crystal  symmetry  system  observed  functional  remark  result
Sc$_2$In(11$\bar{2}$0) surface  P6$_3$/mmc, no. 194  7.6 Å film  -  PBEsol  -  D(E) averaged from about 0.2 eV below to about 0.2 eV above E$_F$ 1.431 states/eV per atom
Fe$_2$PtPd  Pmmm, no. 47  -  -  PET-OMat-S (machine-learned potential)  -  enthalpy of formation -0.1 eV per atom
Mg4H2O5  P-3m1  sheet, 1 layer  -  r2SCAN+rVV10  -  VBM depth below vacuum 3.9 eV
InGaPAs(11$\bar{2}$0) surface  R3m, no. 160  4.1 Å film  -  HSE06  -  calculated minimum direct band gap 2.583 eV
NaLaOSe(11$\bar{2}$0) surface  R3m, no. 160  10.0 Å film  -  PBE  -  mean NN distance 2.460 Å; film thickness (nucleus to nucleus) 9.219 Å; minimum distance between any two atoms 2.148 Å
GaBi(100) surface  P4/nmm, no. 129  11.7 Å film  -  PBE  -  D(E) averaged from about 0.2 eV below to about 0.2 eV above E$_F$ 0.460 states/eV per atom
TiPtSi2  Pmn21  (100) surface, 7.1 Å film  -  PBE  -  mean NN distance 2.427 Å; film thickness (nucleus to nucleus) 5.621 Å; minimum distance between any two atoms 2.372 Å
RbAuO  I4/mmm, no. 139  F at the O position, 25% F  -  revPBE+D3  -  calculated maximum bandgap in the neighbourhood of the Fermi energy 0.986 eV; calculated occupied-unoccupied gap 0.187 eV
ZnAlInSe$_4$  I$\bar{4}$, no. 82  neutral Al-on-In antisite defect, 35-atom cell, from the pure elements  -  PBEsol  doubtful: it includes the strain energy of another functional's geometry  formation energy E$_f$ -0.7 eV
Na$_4$Ni$_2$AlGaF$_{14}$  C2/m, no. 12  -  -  PBEsol  not the ground state; doubtful  harmonic average of the effective mass of holes over crystal directions 7.654 m0
TaWS$_4$  P$\bar{6}$m2, no. 187  vanadium at the Ta position, 1 in 4  -  PBEsol  -  D(E) averaged from about 0.4 eV below to about 0.4 eV above E$_F$ 0.345 states/eV per atom; total spin moment per cell 0.000 μ_B; largest on-site spin moment 0.000 μ_B
ordered Sn$_{0.75}$Ge$_{0.25}$S  -  free-standing 2D crystal  -  revPBE  doubtful  conduction band minimum below the vacuum level 3.2 eV
Al$_3$NP$_2$  C222, no. 21  neutral interstitial Cu atom, 24-atom cell, from the pure elements  -  PBEsol  -  formation energy E$_f$ 0.6 eV
Cs$_4$Au$_7$Sn$_2$  R$\bar{3}$m, no. 166  Li at the Au position (6-fold site), 1 in 14  -  PBEsol  -  lattice constant a 6.901 Å; c-axis length 29.04 Å; mean dopant–neighbour distance over the 6 closest atoms 2.746 Å; atomic volume change ΔΩ/Ω$_0$ 0.466 %
MnFePd$_3$Ni$_3$  Pmmm, no. 47  Li at the Pd position (next to 4 Mn, 4 Ni and 4 Pd), 8.33% Li  -  r2SCAN  -  lattice constant a 3.705 Å; cell parameter along the b axis 3.721 Å; c-axis length 7.441 Å; mean dopant–neighbour distance over the 12 closest atoms 2.679 Å; atomic volume change ΔΩ/Ω$_0$ -0.532 %
WSiC2  R3m  (11-20) surface, 4.7 Å film  -  PBE  -  D(E) averaged from about 0.2 eV below to about 0.2 eV above E$_F$ 0.458 states/eV per atom
Hf$_2$ZrCN$_2$  P$\bar{3}$m1, no. 164  neutral Zr-on-Hf antisite defect, 24-atom cell, from the pure elements  -  PBEsol  -  formation energy E$_f$ 0.2 eV
ordered Ga$_{0.2}$Al$_{0.8}$P  I$\bar{4}$, no. 82  -  -  PBE+D3(BJ)  -  harmonic average of the effective mass of holes over crystal directions 0.324 m0
ordered MoS$_{0.5}$Se$_{1.5}$  Pmn2$_1$, no. 31  Cl at the Se position (site 1 of 3), 1 in 12  -  PET-OMat-S+D3(BJ) (machine-learned potential)  -  substitution energy E$_{sub}$ 0.0 eV
CuPt-type In$_{0.5}$Al$_{0.5}$P(11$\bar{2}$0) surface  -  4.0 Å film  In0.5Al0.5P (alloy, F-43m): smallest direct gap 2.69 eV (film, 5 K)  PBE0@PBE  -  calculated band gap E$_g$ 3.4 eV
BiSb$_3$Te$_6$  Cm, no. 8  -  -  PBE+D3(BJ)  -  mean atomic volume 31 Å³/atom
NiCuAl$_2$(110) surface  P4/mmm, no. 123  8.2 Å film  -  LDA  -  work function Φ 4.9 eV
Zn$_4$S$_2$SeTe  Cm, no. 8  -  -  PBE  -  enthalpy of formation -0.7 eV per atom
CoCu5  P2/m  (001) surface, 12.4 Å film  -  RPBE  -  D(E) averaged from about 0.2 eV below to about 0.2 eV above E$_F$ 0.694 states/eV per atom; spin polarization near the Fermi level -51.54 %; largest on-site spin moment 1.452 μ_B
CdZn$_2$S$_2$Se  I$\bar{4}$m2, no. 119  neutral Cd vacancy defect, 30-atom cell, from the pure elements  -  PET-MAD-S 1.6 (machine-learned potential)  -  formation energy E$_f$ 3.9 eV
ordered Mg$_{0.5}$Zn$_{0.5}$O  P$\bar{4}$m2, no. 115  neutral interstitial H atom, 32-atom cell, from the pure elements  -  LDA  doubtful  formation energy E$_f$ 1.5 eV
In2Ga2Sb3P  Fmm2  -  -  PBEsol  -  enthalpy of formation -0.1 eV per atom
zincblende AlAs  -  neutral Al-on-As antisite defect, 54-atom cell  -  PBE  -  average outward movement of the atoms coordinating the defect site 0.085 Å; maximum host-atom displacement Δr$_{max}$ 0.085 Å
MnFeNi$_6$  Fm$\bar{3}$m, no. 225  Zn at the Mn position, 1 in 4  -  PBEsol  -  D(E) averaged from about 0.4 eV below to about 0.4 eV above E$_F$ 0.903 states/eV per atom; spin polarization near the Fermi level -25.71 %; total spin moment per cell 33.92 μ_B; largest on-site spin moment 3.086 μ_B
naquite (FeSi)  -  -  a = 4.483 Å, density 6.1 g/cm³  r2SCAN  -  lattice constant a 4.403 Å; density ρ 6.531 g/cm3; mean NN distance 2.254 Å; minimum distance between any two atoms 2.254 Å
skutterudite LaOs$_4$As$_{12}$  -  Ge at the As position, 1 in 24  -  r2SCAN+D3(BJ)  -  D(E) averaged from about 0.4 eV below to about 0.4 eV above E$_F$ 0.369 states/eV per atom
Zn$_3$S$_2$Se  P2$_1$, no. 4  neutral Se-on-S antisite defect (site 2 of 2), 24-atom cell, from the pure elements  -  PBE+D3(BJ)  -  formation energy E$_f$ 0.5 eV